First-principles data

SrSnNbTiO6 (F-43m), +0.75% biaxial strain in the (001) plane by WC -> mean density of states in a window of roughly ±0.2 eV centred on E_F 0.265 states/eV per atom
epsilon-tantalum nitride (P-62m) by PET-OMat-S (machine-learned potential) -> volume per atom 12 Å^3/atom; vs observed: volume 11.34 Å³/atom (diffraction)
Mo₂Ta₂Ge₃Si₅ (Amm2) by GGA-PBEsol -> mean density of states in a window of roughly ±0.4 eV centred on E_F 0.279 states/eV per atom
1T-zirconium disulfide (P-3m1), keeping the ZrSe₂ lattice by LDA (remark: without LO-TO splitting) -> highest phonon wavenumber at q = 0 (without LO–TO splitting) 310 cm-1; vs observed: unstrained ZrS2 (1T trigonal (phase I), P-3m1): highest zone-centre phonon 332.7 cm⁻¹ (powder, Raman scattering)
BaSrTi₂O₆ (BST50) (P4/mmm), biaxially strained by -2.4% in the (100) plane by GGA-PBE -> ΔE vs. the undeformed cell 16.38 meV atom⁻¹, mean in-plane stress σ_∥ (positive = tensile) -8.802 GPa
In3GaP2As2 (Cm), -1.6% biaxial strain in the (010) plane by WC -> volume per atom 25 Å^3/atom
AlGa₂N₃ (P6₃mc) by HSE06 -> calculated smallest direct gap 3.840 eV; vs observed: AlGa2N3 (alloy, P63mc): band gap 4.09 eV (film, photoluminescence peak)
Ag3Zn (Pm-3m), on the lattice of Hg3Zn by GGA-PBEsol -> average nearest-neighbor distance 3.092 angstrom, average Ag-site bond length (12 nearest neighbors) 3.092 angstrom
TiGe (Fm-3m), keeping the ZrGe lattice by GGA-PBE (remark: without LO-TO splitting) -> highest phonon wavenumber at q = 0 (without LO–TO splitting) 215 cm-1
Ni₂Hf₃Si₃ (Cmcm), biaxially strained by +1% in the (001) plane by GGA-PBE -> mean density of states in a window of roughly ±0.4 eV centred on E_F 0.484 states/eV per atom, ΔE vs. the undeformed cell 2.903 meV atom⁻¹, mean in-plane stress σ_∥ (positive = tensile) 3.197 GPa
TiSSe (P3m1), keeping the ZrSSe lattice by WC -> calculated smallest direct gap 0.242 eV
CrH₂ (chromium dihydride) (I4/mmm) by GGA-PBE -> lattice parameter along the a axis 2.898 angstrom, unit-cell edge length c 4.228 angstrom, ρ 5.051 g/cm3, average nearest-neighbor distance 1.794 angstrom
Hf₇Ba₂S₁₆ (R-3) by SevenNet-l3i5+D3(BJ) (machine-learned potential) -> lowest ω_opt(Γ) (< 0 if imaginary) 53.23 cm-1
AlFeCsF₆ (Imma) by PBE+U -> calculated lowest unoccupied minus highest occupied band energy on the Brillouin-zone sampling grid (can exceed the band gap, 0 if smaller than 0.1 eV) 4.09 eV
Cr₃V₂Sr₅O₁₄ (P1) by r²SCAN -> net spin moment 0.1 Bohr magnetons per atom
CsCdIBr2 (P4/mmm), on the lattice of CsPbIBr2 by GGA-PBEsol -> calculated energy band gap 0.0 eV
TiHfSr₂O₆ (I4/m), +2.4% (110) biaxial strain, out-of-plane dimension fixed by PET-MAD-S 1.6 (machine-learned potential) -> ΔE vs. the undeformed cell 18.50 meV atom⁻¹, mean in-plane stress σ_∥ (positive = tensile) 9.091 GPa
Ni₃Ru₃ZrSc (P-4m2) by GGA-PBEsol -> volume per atom 14 Å^3/atom
wurtzite ZnO (P63mc) by GGA-PBE (remark: without LO-TO splitting) -> highest phonon wavenumber at q = 0 (without LO–TO splitting) 511 cm-1; vs observed: highest zone-centre phonon 551.7 cm⁻¹ (single crystal, 10 K, inelastic neutron scattering)
CdZnCl4, sheet, +3.6% biaxial strain in its plane by r²SCAN -> electron affinity 3.9 eV
4H-zinc sulfide (P6₃mc) by GGA-PBEsol -> volume per atom 19 Å^3/atom; vs observed: volume 19.81 Å³/atom (4-layer polytype, diffraction)
NbTaCs₂O₆ (Fm-3m) by GGA-PBE (remark: without LO-TO splitting) -> highest phonon wavenumber at q = 0 (without LO–TO splitting) 728 cm-1
IrBa₂O₄ (I4/mmm), uniaxial strain ∥ [100]: -1.5% by MACE-MPA-0 (machine-learned potential) -> lowest ω_opt(Γ) (< 0 if imaginary) 80.84 cm-1
Ag2In (P63/mmc) by GGA-PBE (remark: doubtful: it includes the strain energy of another functional's geometry) -> formation energy per atom 0.0 eV/atom